First-principles data

Formula, Space group, System, Theory, Remark, Result, lab value
NaBrO3, P2_13, -, r²SCAN, -, theoretical density 3.38 g cm⁻³; energy relative to the most stable decomposition products 127 meV/atom; atomisation energy per atom 2.80 eV atom⁻¹, "density 3.339 g/cm³ (cubic, single crystal, 298 K)"
Ag3AsS3, R3c, -, derived from a search for surface states (r2SCAN+rVV10), -, "semi-local surface gap normalised to the bulk value, E_g,surf/E_g,bulk 0.0 %", -
EuPtSi, P2_13, -, r²SCAN, the magnetic order is undecided, maximum local magnetic moment 6.80 Bohr magnetons; magnetisation μ_0M 1.22 T; Fermi-level spin polarization magnitude 68 %; energy advantage of parallel spin alignment over the best alternative arrangement 2 meV per magnetic atom, -
defect chalcopyrite HgAl2Se4, I-4, (100) surface, "HSE06, with the vacuum from r2SCAN+rVV10", -, ionisation potential at the HSE06 level 7.11 eV; hybrid-functional (HSE06) electron affinity at the most stable facet 4.71 eV, -
half-Heusler MgPdSb, F-43m, (100) surface, r²SCAN, -, surface energy γ 1.1 J m-2, -
10^15 cm⁻³ Mg-doped Cu2O from growth at 1100 °C and anion share 0, -, -, VASP (PBEsol), -, acceptor binding energy 0.145 eV, -
Rh2(fumarate)(fumarate)(tetrazine), -, -, our DFT code (PBE-D4), -, E_b(CF4) 22.9 kJ mol⁻¹; theoretical density 1.12 g cm⁻³; D_i 6.98 Å; limiting pore aperture 5.4 Å, -
PrGaGe, I4_1md, -, r²SCAN, 4f moments left out, net spin moment 0.0 μB/atom, "saturation moment per atom 0.9833 μB (LaPtSi-type tetragonal, single crystal, 1.7 K, isothermal magnetisation)"